{"formula": "D022 TaNi3", "experimental value": "volume = 12.26 Å³/atom (diffraction)", "xc": "EAM (force field)", "V/N [Å³/atom]": 11.9}
{"formula": "Ni2AsBr", "sg": "P-4m2", "case": "+2.4% [100] uniaxial strain", "xc": "MACE-MPA-0 (machine-learned potential)", "V/N [Å³/atom]": 19.3}
{"formula": "Sc8InGaAl2N12", "sg": "P-1", "case": "-4.5% (001) biaxial strain", "xc": "PBE", "V/N [Å³/atom]": 10.2}
{"formula": "LiZnPS4", "sg": "I-4", "case": "at 0.5 GPa", "experimental value": "LiZnPS4 (I-4) at ambient pressure: volume = 20.96 Å³/atom (diffraction)", "xc": "PBE", "V/N [Å³/atom]": 21.6}
{"formula": "ordered InSe0.75S0.25", "sg": "Pm-3m", "case": "+1.5% [111] uniaxial strain", "xc": "LDA", "V/N [Å³/atom]": 23.4}
{"formula": "B4N3As", "sg": "P3m1", "xc": "PBEsol", "V/N [Å³/atom]": 7.5}
{"formula": "Tl3AsSe2S", "sg": "Cm", "case": "-1.6% [001] uniaxial strain", "xc": "LDA", "V/N [Å³/atom]": 26.0}
{"formula": "CoAl (cobalt monoaluminide)", "sg": "R-3m", "case": "-0.75% [11-20] uniaxial strain", "xc": "SevenNet-0 (machine-learned potential)", "V/N [Å³/atom]": 12.8}
{"formula": "ordered Mg0.25Zn0.75O", "sg": "P-4m2", "case": "+3% [110] uniaxial strain", "xc": "PBEsol", "V/N [Å³/atom]": 11.8}
{"formula": "SrHfC4", "sg": "C2/m", "xc": "PBE", "V/N [Å³/atom]": 14.0}
{"formula": "CoAg4Al7", "sg": "P2/m", "case": "at 4 GPa", "xc": "r²SCAN", "V/N [Å³/atom]": 15.8}
{"formula": "ordered Si0.125Ge0.875", "sg": "Cm", "xc": "PET-OMAD-S (machine-learned potential)", "V/N [Å³/atom]": 22.4}
{"formula": "InGaN2", "sg": "P-4m2", "case": "-2% biaxial strain in the (001) plane", "xc": "SevenNet-0 (machine-learned potential)", "V/N [Å³/atom]": 13.6}
{"formula": "Pb4SnSeTe4", "sg": "Imm2", "xc": "PBE", "V/N [Å³/atom]": 33.9}
{"formula": "Li2SrSnS4", "sg": "I-42m", "case": "+2.4% uniaxial strain along [100]", "experimental value": "unstrained Li2SrSnS4 (I-42m): volume = 21.94 Å³/atom (296 K, diffraction)", "xc": "r²SCAN", "V/N [Å³/atom]": 22.6}
{"formula": "Fe7Ni", "sg": "P-6m2", "xc": "EAM (force field)", "V/N [Å³/atom]": 11.8}